Calculated properties

Formula, Symmetry, Case, Method, Remark, Result, measured
zinc-blende AsGa, -, +3% uniaxial strain along [001], BLYP, -, volume 25.9 Å³/atom, unstrained AsGa (F-43m): volume 22.59 Å³/atom (diffraction)
AgCl₆Cs₂In double perovskite, -, -, GGA-PBEsol, doubtful, mean electronic relative permittivity 4.006; long-wavelength refractive index (mean over directions) 2.002, -
BiIn₂Te, R3̄m, -, HSE, -, volume 30.1 Å³/atom, -
AsScSe₃, P2₁/m, -, PET-OMAD-S (machine-learned potential), -, formation energy -0.89 eV/atom, -
Mg₂PbS₄Sn, P2/m, -, PET-MAD-S 1.6 (machine-learned potential), -, lowest optical phonon at the zone centre (negative if imaginary) 32.38 cm⁻¹, -
MgRu2B2, P4/mbm, -, GGA-PBEsol, -, density of states within about 0.2 eV of the Fermi level 0.406 states/eV per atom, -
RbY2TlS4, P-6m2, -, r²SCAN, -, volume 26.8 Å³/atom, -
Ti2Ir2BiSb, P-4m2, -, DFT-LDA, -, volume 19.3 Å³/atom, -
Co₂PbSn₃, Fmm2, -, r²SCAN+SOC, -, density of states within about 0.2 eV of the Fermi level 0.504 states/eV per atom, -
AgLaLi₂P₂, P3̄m1, +3% uniaxial strain along [0001], PBEsol+D3(BJ), -, "energy relative to the unstrained cell 6.412 meV/atom; uniaxial stress, positive in tension 4.025 GPa", -
NiTi₂W, Fm3̄m, +1% uniaxial strain along [001], r²SCAN, -, "density of states within about 0.2 eV of the Fermi level 0.446 states/eV per atom; mean Fermi velocity 3.194 10⁵ m/s; energy relative to the unstrained cell 1.027 meV/atom; uniaxial stress, positive in tension 2.255 GPa", -
B2 AlRu, -, -3% uniaxial strain along [111], r²SCAN, -, lowest optical phonon at the zone centre (negative if imaginary) 314.8 cm⁻¹; resistivity from phonons at 300 K (in the basal plane) 6.811 μΩ cm; resistivity from phonons at 300 K (along c) 6.417 μΩ cm; electron-phonon coupling constant λ 0.382; electrons' mean free path at 300 K 8.991 nm, "unstrained AlRu (Pm-3m): resistivity 14.3 μΩ cm (polycrystal, 300 K, van der Pauw)"
Rh2CuPb, Fm-3m, -, GGA-PBEsol, without LO-TO splitting, highest zone-center phonon 189 cm-1, -
Ge₈SSe₃Te₄, R3̄m, -, PET-MAD-S 1.6 (machine-learned potential), -, lowest optical phonon at the zone centre (negative if imaginary) -140.2 cm⁻¹, -
BNi₂, I4/mcm, "+2% biaxial strain in the (001) plane, other dimensions held", r²SCAN, -, theoretical band gap 0.00 eV, "unstrained BNi2 (I4/mcm): band gap 0 eV (metallic, no gap)"
MgAu2AgAl2, P-3m1, -, SevenNet-l3i5 (machine-learned potential), -, formation energy -0.39 eV/atom, -
AlF₆Sr, Fm3̄m, "+3.6% biaxial strain in the (001) plane, other dimensions held", r²SCAN+D3(BJ), -, density of states within about 0.2 eV of the Fermi level 1.774 states/eV per atom, -
Al₄NiZn, I4₁/amd, -, BEEF-vdW, -, density of states within about 0.4 eV of the Fermi level 0.316 states/eV per atom, -
Ti6IrPd, I4/mmm, -, MS-B86bl, -, density of states within about 0.2 eV of the Fermi level 1.124 states/eV per atom, -
SrO2, Cmcm, "+2% biaxial strain in the (001) plane, other dimensions held", OFR2, -, "energy relative to the unstrained cell 5.457 meV/atom; mean in-plane stress, positive in tension 2.621 GPa", -
BrO₆PdRb, P312, -, GGA-PBEsol, -, elastic constant C33 59.14 GPa; elastic constant C44 13.98 GPa; Poisson's ratio (Hill average) 0.298; longitudinal speed of sound in a polycrystal 4.628 km/s; transverse speed of sound in a polycrystal 2.483 km/s; elastic Debye temperature 332.4 K, -
Nb₃Rh, Fm3̄m, -, BEEF-vdW, -, formation energy -0.21 eV/atom, -
Mo4AsP7, P3m1, -, r²SCAN, -, highest zone-centre vibration of the computed cell 528.9 cm⁻¹; energy of mixing from MoAs2 and MoP2 in the P-6m2 structure 8.150 meV/atom, -
Mg₄ScSr, F4̄3m, +0.8% uniaxial strain along [110], PET-OMat-S (machine-learned potential), -, volume 27.1 Å³/atom, -